Q: What does DFT-LDA give for orthorhombic manganous sulfide in Cmc21?
A: The theoretical band gap is 0.69 eV.

Q: What does revPBE give for GeBi2S4 in I-4m2?
A: The theoretical band gap is 0.00 eV.

Task: estimate the LAK result for monoclinic CuAlAs2P2 in C2.
Answer: theoretical band gap 1.38 eV

Task: estimate the HSE06@PBE result for monoclinic Cd2GeSiN4 in P21.
Answer: theoretical band gap 2.55 eV

When YNbO4 (C2/c) is measured, the band gap is 4.56 eV (monoclinic fergusonite, powder, 300 K, diffuse reflectance).
Task: estimate the DFT (PBEsol) result for fergusonite YNbO4 in C2/c.
Answer: theoretical band gap 3.55 eV

Task: estimate the rSCAN result for cubic tungsten(VI) sulfide in Pm-3m (+4.5% biaxial strain in the (001) plane).
Answer: theoretical band gap 0.00 eV

Q: What does HSE06 hybrid DFT give for orthorhombic Ge2CO6 in C222?
A: The theoretical band gap is 5.50 eV.

Q: What does HSE06@PBE give for trigonal GeBi2Sb2Te7 in P-3m1 (remark: doubtful: the step to a band edge, which was taken from another method's bands, may not hold here)?
A: The theoretical band gap is 0.44 eV.